{"formula": "HfZrO4 (HZO)", "sg": "P-1", "xc": "r²SCAN", "computed bandgap [eV]": 4.28}
{"formula": "2H-tin disulfide", "xc": "HSE06", "computed bandgap [eV]": 2.11, "expt.": "band gap = 2.21 eV (CdI2 type, single crystal, 300 K, indirect, allowed transitions, optical absorption)"}
{"formula": "Mn16MoRh15Si16", "sg": "Cm", "xc": "r²SCAN", "computed bandgap [eV]": 0.00}
{"formula": "K2Mn2C12O12·2H2O", "sg": "P2_1/c", "xc": "HSE06", "computed bandgap [eV]": 3.64}
{"formula": "BrO3RbU", "sg": "P2_1/m", "xc": "DD-RSH-CAM with spin-orbit coupling", "computed bandgap [eV]": 5.28}
{"formula": "STeZn2", "sg": "Cm", "xc": "r²SCAN", "computed bandgap [eV]": 1.61, "expt.": "ZnS0.5Te0.5 (alloy): band gap = 2.36 eV"}
{"formula": "LuN2W", "sg": "P6_3/mmc", "xc": "r²SCAN", "computed bandgap [eV]": 0.00}
{"formula": "Ca5CdO6", "sg": "C2/m", "xc": "r²SCAN", "computed bandgap [eV]": 3.86}
{"formula": "Nb2RuTa3", "sg": "C2/m", "xc": "r²SCAN", "computed bandgap [eV]": 0.00}
{"formula": "Cd2Cl6Pb", "sg": "P-31m", "xc": "HSE06", "computed bandgap [eV]": 4.50}
{"formula": "Cd4Se5Zn", "sg": "R3m", "xc": "DD-r2SCANH with spin-orbit coupling", "computed bandgap [eV]": 1.75}
{"formula": "AuCl48Cs8K8Pb15", "sg": "P1", "xc": "HSE06", "computed bandgap [eV]": 1.23}
{"formula": "C6Cl2N4S2", "sg": "P2_1/c", "xc": "HSE06", "computed bandgap [eV]": 1.68}
{"formula": "Cu3La", "sg": "P6_3/mmc", "xc": "r²SCAN", "computed bandgap [eV]": 0.00}
{"formula": "Zr4CoPd", "sg": "I422", "xc": "r²SCAN", "computed bandgap [eV]": 0.00}
{"formula": "AgZn2GaS4", "sg": "I-42m", "xc": "an optimally tuned hybrid with spin-orbit coupling", "computed bandgap [eV]": 3.19}
{"formula": "Be7Cd16O24Pb", "sg": "Pm", "case": "start: r²SCAN", "xc": "GW (G0W0 from r2SCAN)", "computed bandgap [eV]": 0.96}
{"formula": "CuLaOSb", "sg": "P4/nmm", "xc": "r²SCAN", "computed bandgap [eV]": 0.00}
{"formula": "Al2GaN3", "sg": "Cm", "case": "start: r²SCAN", "xc": "GW (G0W0 from r2SCAN)", "computed bandgap [eV]": 5.23, "expt.": "Al2GaN3 (alloy, P63mc): band gap = 4.87 eV (film, optical transmittance and reflectance)"}
{"formula": "Zn15SnSi16As16P16", "sg": "C2", "xc": "r2SCANh", "computed bandgap [eV]": 0.64}
{"formula": "CdMgTe2", "sg": "P-4m2", "xc": "r2SCAN+rVV10", "computed bandgap [eV]": 2.01}
{"formula": "BiDyTe", "sg": "P4/nmm", "xc": "HSE06", "remark": "4f levels left out", "computed bandgap [eV]": 0.00}
{"formula": "Bi3O6Sm", "sg": "R3", "xc": "HSE06", "remark": "4f levels left out", "computed bandgap [eV]": 3.35}
{"formula": "cuprite cuprous oxide", "xc": "DD-r2SCANH with spin-orbit coupling", "computed bandgap [eV]": 1.73, "expt.": "band gap = 2.06 eV (cuprite)"}
{"formula": "Ag16In7SbB8S32", "sg": "I-4", "xc": "HSE06", "computed bandgap [eV]": 1.52}
{"formula": "AgAlCd2O4", "sg": "I-42m", "xc": "HSE06", "computed bandgap [eV]": 1.36}
{"formula": "BaN2Ti", "sg": "P4/nmm", "xc": "evGW0", "computed bandgap [eV]": 2.00}
{"formula": "CaSn3Te4", "sg": "R-3m", "xc": "HSE06", "computed bandgap [eV]": 0.68}
{"formula": "BaW2TeO9", "sg": "P21", "xc": "HSE06", "computed bandgap [eV]": 4.63}
{"formula": "Bi2Pb2Po2S3", "sg": "P-3m1", "xc": "HSE06", "computed bandgap [eV]": 0.62}
{"formula": "AgSbSe3", "sg": "C2/m", "xc": "HSE06", "computed bandgap [eV]": 0.00}
{"formula": "Al4La2O9", "sg": "Pbam", "xc": "HSE06", "computed bandgap [eV]": 5.32}